We ran DFT (r2SCAN) on ZrIrNiSn (R3m) (+2.4% strain applied along the [11$\bar{2}$0] axis) and found that its density of states within about 0.2 eV of the Fermi level is 0.741 states/eV per atom, its mean Fermi velocity is 3.162 10⁵ m/s, its energy relative to the unstrained cell is 2.068 meV/atom and its uniaxial stress, positive in tension is 1.936 GPa.
We ran optPBE-vdW on KNbS3 (Amm2) (-1.2% uniaxial strain along [001]) (remark: doubtful: it relaxed to a cell whose proportions differ from the given one's by over 8%) and found that its volume is 25.3 Å³ per atom.
When TeSeO$_4$ (Ima2) (biaxial ε$_∥$ = -3%, (100) plane) is calculated with hybrid DFT (HSE06), the calculated smallest direct gap is 4.098 eV.
When CoAuIn (Imma) is calculated with PET-OMat-S (machine-learned potential), the shear modulus (Hill average) is 43.00 GPa, the Young's modulus (Hill average) is 112.0 GPa, the Poisson's ratio (Hill average) is 0.302, the longitudinal speed of sound in a polycrystal is 3.730 km/s, the transverse speed of sound in a polycrystal is 1.986 km/s and the elastic Debye temperature is 248.4 K.
We ran DFT (PBEsol) on WTi$_2$Ge$_3$ (Amm2) and found that its energy of formation is -0.26 eV per atom.
When Ga$_3$PBi$_2$ (P4/mmm) is calculated with N12, the energy of formation is 0.04 eV per atom.
We ran DFT (r2SCAN) on TaFe$_2$B (Cmcm) and found that its net moment is 0.88 μB per atom.
We ran rVV10 on carbon dioxide (P4$_2$/mnm) (at 1 GPa) and found that its volume is 12.9 Å³ per atom. In experiments on CO2 (Pa-3) at ambient pressure, the volume is 14.82 Å³/atom (150 K, diffraction).